First-principles data

| Crystal | Space group | System | Method | Remark | Result | lab value |
|---|---|---|---|---|---|---|
| BaPd5 | F-43m, No. 216 | - | mBEEF | doubtful: it includes the strain energy of another functional's geometry | formation energy from the elements -0.2 eV/atom | - |
| Zn4S2SeTe | P3m1 | - | Stillinger-Weber (force field) | without LO-TO splitting | highest Γ-point phonon frequency 446 cm-1 | - |
| hcp lanthanum | P63/mmc, No. 194 | - | WC | - | DOS within ~0.2 eV of EF 1.842 states/eV per atom; mean Fermi velocity ⟨vF⟩ 3.562 10⁵ m/s | - |
| AgAlGeO4 | I-4, No. 82 | I-4 ordering, 33% unlike pairs | r2SCAN | doubtful | hole eff. mass (directional harmonic avg.) 4.630 mₑ | - |
| NpSO5 | - | two-dimensional crystal, +2.4% in-plane biaxial strain | PBEsol | - | largest atomic spin magnetic moment 0.769 Bohr magnetons; strain energy per atom 4.756 meV per atom; mean normal membrane stress (tension positive) 1.077 N/m | - |
| MnCoB2 | Pmc21, No. 26 | at 6 gigapascals | r2SCAN | - | magnetic moment per atom 0.6 μ_B/atom | Co0.5Mn0.5B (alloy, Pnma) at ambient pressure: saturation moment per atom 0.4245 μB (VSM) |
| Ru7Ga3 | C2/m, No. 12 | - | rMS-RPBEl | doubtful: it includes the strain energy of another functional's geometry | formation energy from the elements 0.0 eV/atom | - |
| AsTe | Fm-3m, No. 225 | +1% uniaxial deformation along [001] | HSE06 | - | calculated VBM–CBM gap 0.0 eV | - |
| Co3Si | P63/mmc, No. 194 | - | PBEsol | - | DOS within ~0.2 eV of EF 1.409 states/eV per atom; spin polarization near the Fermi level -60.94 %; largest atomic spin magnetic moment 1.019 Bohr magnetons | - |
| ScTaCoSi2 | C2/m | - | r2SCAN | - | average Ta-site bond length (15 nearest neighbors) 3.015 Å | - |
| Cs2CaPbBr6 | Fm-3m, No. 225 | - | PET-OMAD-S (machine-learned potential) | - | lowest zone-centre optic mode frequency (negative when imaginary) -30.36 cm-1 | - |
| CaLa2Nb2O9 | I4/mmm | - | PBEsol | - | mean atomic volume 14 Å^3/atom | - |